Simulation summary

* SrRuP2O8 (space group C2/m): DFT (r2SCAN) maximum local spin moment 1.246 μ_B
* Bi3TaO7 (space group C222_1, No. 20), Mo dopant on a Ta site, 1 in 4: DFT (PBEsol) (remark: doubtful: differences from other cells or methods may come from unequal k-meshes, smearings or other settings) maximum local spin moment 0.465 μ_B
* Tl2MnBr4Cl2 (space group I4/mmm, No. 139): vdW-DF-cx maximum local spin moment 2.771 μ_B
* Sr3SmRhO6 (space group R-3c, No. 167): DFT (PBEsol) maximum local spin moment 4.963 μ_B
* TlCuMnSe2 (space group I-4m2, No. 119): DFT (PBEsol) (remark: not the ground state; doubtful: the moment doesn't fit the electron count, so bands are partly filled on this k-mesh) maximum local spin moment 3.992 μ_B
* MoGaO3 (space group C2/c, No. 15): DFT (r2SCAN) (remark: not the ground state) maximum local spin moment 1.981 μ_B
* SrAgCrTe3 (space group P21/m), (010) surface, 8.4 Å film: optB88-vdW maximum local spin moment 3.451 μ_B
* (100)-oriented MnBiS2Br surface (space group C2/m, No. 12), 18.7 Å film: DFT (PBEsol) (remark: not the ground state) maximum local spin moment 4.320 μ_B
* BaGd2PdO5 (space group P4/mbm): hybrid DFT (HSE06) maximum local spin moment 6.918 μ_B
* FrCoF3 (space group P63/mmc), Cu substituting for Co, 1 in 6: DFT (PBEsol) (remark: doubtful: the cell's symmetry or starting geometry may have kept it from a lower structure) maximum local spin moment 2.660 μ_B
* iron(III) niobate (FeNbO4) (space group C2/m, No. 12): DFT (r2SCAN) (remark: not the ground state) maximum local spin moment 4.016 μ_B
* (110)-oriented Co2GaGe surface (space group Fm-3m, No. 225), 4.0 Å film: DFT (PBEsol) (remark: doubtful) maximum local spin moment 0.166 μ_B
* RbGdTe4 (space group P4/nbm, No. 125): hybrid DFT (HSE06) maximum local spin moment 6.902 μ_B
* PdNiF6 (space group R-3, No. 148): r²SCAN+rVV10 maximum local spin moment 1.703 μ_B
* ZnVO3 (space group P-1): MS1 maximum local spin moment 1.001 μ_B
* (11-20)-oriented NaFeO6I surface (space group P312, No. 149), 10.0 Å film: vdW-DF2 maximum local spin moment 1.547 μ_B
* BaMnP2O7 (space group P-1): DFT (r2SCAN) maximum local spin moment 4.341 μ_B
* K3Ir2O6 (space group R-3, No. 148), neutral Ir-site vacancy (site 1 of 3), 44-atom cell: DFT (r2SCAN) (remark: doubtful: differences from other cells or methods may come from unequal k-meshes, smearings or other settings) maximum local spin moment 1.029 μ_B
* Na2MoF6 (space group P-31m): AM05 maximum local spin moment 1.693 μ_B
* RaMoF6 (space group R-3m, No. 166): DFT (PBEsol) maximum local spin moment 1.228 μ_B
* Sr2MnS2F2 (space group P-4m2): DFT (r2SCAN) maximum local spin moment 4.261 μ_B
* MnPdPtO6 (space group P312, No. 149): SCAN maximum local spin moment 2.764 μ_B
* (100)-oriented Cs2IrFCl5 surface (space group I4mm, No. 107), 10.7 Å film: hybrid DFT (HSE06) maximum local spin moment 0.591 μ_B
* Mn3WO6 (space group R-3, No. 148): DFT (r2SCAN) (remark: not the ground state) maximum local spin moment 4.492 μ_B [expt.: Mn3WO6 (Ni3TeO6-type, R3): ordered moment 4.4 μB (for Mn, 5 K, neutron powder diffraction)]
* In4Al2PAs5 (space group P3m1, No. 156), neutral As-site vacancy (site 2 of 5), 36-atom cell: SCAN0 maximum local spin moment 0.086 μ_B
* BaRuTeO6 (space group P312, No. 149): DFT (r2SCAN) maximum local spin moment 1.292 μ_B
* YMoW3Cu3O12 (space group R-3, No. 148): DFT (PBEsol) (remark: doubtful: differences from other cells or methods may come from unequal k-meshes, smearings or other settings) maximum local spin moment 0.950 μ_B
* copper(II) orthovanadate (Cu3V2O8) (space group P-1, No. 2), Ge dopant on a vanadium site, 1 in 4: DFT (r2SCAN) maximum local spin moment 0.691 μ_B
* Pt6Pd6S23Cl (space group Cm, No. 8): rVV10 maximum local spin moment 0.154 μ_B
* LiMgFeO3 (space group C2, No. 5): DFT (PBEsol) maximum local spin moment 3.753 μ_B
* RbGeSbBr6 (space group P312), neutral Li interstitial, 27-atom cell: AM05 (remark: doubtful: the cell's symmetry or starting geometry may have kept it from a lower structure) maximum local spin moment 0.290 μ_B
* Na2PuCl6 (space group C2/m, No. 12): hybrid DFT (HSE06) maximum local spin moment 4.245 μ_B